BaCu2SiSe2Te2 (C2) | DFT (PBEsol) (remark: without LO-TO splitting) | top optical phonon 388 cm⁻¹
tantalum silicide (Ta5Si) (R-3m) | hybrid DFT (HSE06) (remark: doubtful: the cells may differ in a second way, such as a distortion that only some of them made, so their differences needn't come from the stated change; without LO-TO splitting) | top optical phonon 505 cm⁻¹
Ta3NbTi2C6 (P3m1) | PET-OMAD-S (machine-learned potential) (remark: without LO-TO splitting) | top optical phonon 702 cm⁻¹
CsSiO6I (P312) | SevenNet-0 (machine-learned potential) (remark: without LO-TO splitting) | top optical phonon 724 cm⁻¹
MoZr3C2N2 (P-6m2) | PET-OMAD-S (machine-learned potential) (remark: without LO-TO splitting) | top optical phonon 683 cm⁻¹
intermetallic ScNi4Zn (F-43m) | SevenNet-0 (machine-learned potential) (remark: without LO-TO splitting) | top optical phonon 337 cm⁻¹
manganese silver gold sulfide (MnAg2AuS4) (I-42m), +1% biaxial strain in the (001) plane, other dimensions held | hybrid DFT (HSE06) (remark: without LO-TO splitting) | top optical phonon 316 cm⁻¹
Li7O2Cl3 (I4/mmm) | MACE-MPA-0 (machine-learned potential) (remark: without LO-TO splitting) | top optical phonon 593 cm⁻¹
cadmium mercury sulfide (CdHgS2) (C2), +1.2% biaxial strain in the (010) plane | DFT (r2SCAN) (remark: without LO-TO splitting) | top optical phonon 327 cm⁻¹
cubic tin(II) telluride | PET-OMAD-S (machine-learned potential) (remark: without LO-TO splitting) | top optical phonon 32 cm⁻¹ [measured: zone-centre TO phonon = 3.2 meV (rock salt, 4 K)]
barium digermanide (BaGe2) (P-3m1) | hybrid DFT (HSE06) (remark: without LO-TO splitting) | top optical phonon 220 cm⁻¹
Sc2PBi (P63/mmc), at 1.5 GPa | DFT (r2SCAN) (remark: without LO-TO splitting) | top optical phonon 309 cm⁻¹
RuPtGaAl (F-43m) | DFT (r2SCAN) (remark: without LO-TO splitting) | top optical phonon 296 cm⁻¹
intermetallic TiOs2Sn (Fm-3m) | HISS (remark: without LO-TO splitting) | top optical phonon 255 cm⁻¹
η-Ti3N2 | DFT (PBEsol) (remark: without LO-TO splitting) | top optical phonon 567 cm⁻¹
InCaO2Br (C2/m) | MACE-MPA-0 (machine-learned potential) (remark: without LO-TO splitting) | top optical phonon 528 cm⁻¹
Pd2GeO6 (C2/m) | rVV10 (remark: without LO-TO splitting) | top optical phonon 573 cm⁻¹
TaTiMo2 (Cmmm) | DFT (PBEsol) (remark: without LO-TO splitting) | top optical phonon 241 cm⁻¹
Sn2Li2AgCsS4 (Cm), on the lattice of CsKLi2Sn2S4 | DFT (r2SCAN) (remark: without LO-TO splitting) | top optical phonon 478 cm⁻¹
hexagonal barium bromide (P-62m), -3% uniaxial strain along [1-100] | DFT (r2SCAN) (remark: without LO-TO splitting) | top optical phonon 144 cm⁻¹
AgInTe2 (I-42m), +1% biaxial strain in the (110) plane | GAM (remark: without LO-TO splitting) | top optical phonon 178 cm⁻¹ [measured: unstrained AgInTe2 (I-42d): highest zone-centre phonon = 168 cm⁻¹ (far-infrared reflectivity)]
Cd2SSe (I41/amd), +1.5% biaxial strain in the (001) plane | DFT (r2SCAN) (remark: without LO-TO splitting) | top optical phonon 252 cm⁻¹
TiTa2Pt (Ama2) | PET-OMAD-S (machine-learned potential) (remark: without LO-TO splitting) | top optical phonon 321 cm⁻¹
NiAu2CuSn2 (Immm), +2.25% uniaxial strain along [001], other dimensions held | hybrid DFT (HSE06) (remark: without LO-TO splitting) | top optical phonon 176 cm⁻¹
scandium indium yttrium nitride (Sc2In2YN5) (R3m) | DFT (r2SCAN) (remark: without LO-TO splitting) | top optical phonon 621 cm⁻¹
Al3P2As (I-4m2) | GFN1-xTB (tight binding) (remark: without LO-TO splitting) | top optical phonon 406 cm⁻¹
HfNbSn (I4/mmm) | N12 (remark: without LO-TO splitting) | top optical phonon 251 cm⁻¹
intermetallic RhPt2Sn (P4/mmm) | PET-OMat-S (machine-learned potential) (remark: without LO-TO splitting) | top optical phonon 184 cm⁻¹
intermetallic Pt5Mg (P4/mmm) | HSE12 (remark: without LO-TO splitting) | top optical phonon 308 cm⁻¹
LaCuSeTe (R-3m) | DFT (PBEsol) (remark: without LO-TO splitting) | top optical phonon 187 cm⁻¹
intermetallic MgIr2Sn2 (P-3m1) | DFT (PBEsol) (remark: without LO-TO splitting) | top optical phonon 301 cm⁻¹
intermetallic Ni2CuGa3 (P-3m1) | PET-OMat-S (machine-learned potential) (remark: without LO-TO splitting) | top optical phonon 214 cm⁻¹